[optPBE-vdW] GaV3N (space group Cmcm, No. 63): formation energy from the elements = -0.71 eV per atom
[GGA-PBEsol] SnInCu (space group P42/mmc, No. 131) (remark: doubtful): E − E(F-43m) = -1.91 meV/atom
[r²SCAN] ZrRb2ClI3Br2 (space group Cm, No. 8): unit-cell parameter a = 10.61 angstrom, cell length b = 11.71 angstrom, c-axis lattice parameter = 7.696 angstrom, mass per unit volume = 3.947 g/cm³, mean NN distance = 2.862 angstrom, β (conventional cell) = 132.5 °
[r²SCAN] RbSiH2 (space group C2, No. 5), +2% isotropic strain within the (100) plane: V/N = 24.8 Å^3/atom
[PET-OMat-S (machine-learned potential)] In7P2As3Sb2 (space group R3m, No. 160), [1-100] axis strained uniaxially by -0.75%: V/N = 30.5 Å^3/atom
[GGA-PBEsol] Cu3Ir4 (space group R3, No. 146), under 5 GPa pressure: lowest optical-branch frequency at the BZ center (negative for an imaginary mode) = 105.2 1/cm
[GGA-PBEsol] Ti3Cu2 (space group I4/mmm): elastic stiffness c33 = 175.3 GPa, elastic stiffness c44 = 88.45 GPa, Hill-averaged Poisson ratio = 0.316, v_L (polycrystal) = 5.840 km/s, speed of sound (shear waves, polycrystal) = 3.030 km/s, Debye temperature Θ_D from the average sound velocity = 415.3 K; vs experimental value: Cu0.4Ti0.6 (alloy, amorphous): Debye temperature = 306 K (calorimetric, melt-spun ribbon, from low-temperature T^3 term, pulse calorimetry)
[OFR2] ZnCuHf4 (space group P4/mmm, No. 123): V/N = 18.6 Å^3/atom
[HSE06+BSE] ScMgAlO4 (space group R3m): ground-state direct-exciton binding energy = 0.961 eV, spectral position of the lowest-energy bright exciton = 5.186 eV, index of refraction n at a wavelength of 589 nm accounting for electron-hole attraction = 1.879; vs experimental value: ScMgAlO4 (R-3m): refractive index = 1.7489 (at 1690 nm, along c, Mueller-matrix ellipsometry)
[r2SCAN+SOC] tetragonal rutile stannic oxide, -3.6% isotropic strain within the (100) plane: elastic strain energy = 28.52 meV/atom, mean biaxial stress (tension positive) = -10.51 GPa
[HSE] GeCu2O4 (space group C2/c, No. 15), +2.4% strain along [100], no Poisson relaxation: net magnetic moment μ = 0.00 μ_B/atom
[HSE06+D3] 2H-tin(IV) sulfide (space group P-3m1, No. 164), -1.6% isotropic strain within the (10-10) plane: calculated smallest direct gap = 2.834 eV, elastic strain energy = 3.250 meV/atom, mean biaxial stress (tension positive) = -1.349 GPa; vs experimental value: unstrained SnS2 (CdI2 type (C6), P-3m1): smallest direct gap = 2.88 eV (direct transition, optical absorption)
[r2SCAN+D3(BJ)] VAlGaInAs4 (space group Pm, No. 6), [100] axis strained uniaxially by +2.4%: net magnetic moment μ = 0.25 μ_B/atom
[GGA-PBEsol] LaAgF4 (space group P4/mmm, No. 123) (remark: without LO-TO splitting): highest Γ-point phonon frequency = 373 1/cm
[GGA-PBEsol] Ga3In3As2Sb4 (space group Pmm2, No. 25): calculated bandgap energy = 0.00 eV
[GGA-PBEsol] Mg2Hg2Se3Te (space group P-4m2, No. 115), +1.6% isotropic strain within the (100) plane: V/N = 29.3 Å^3/atom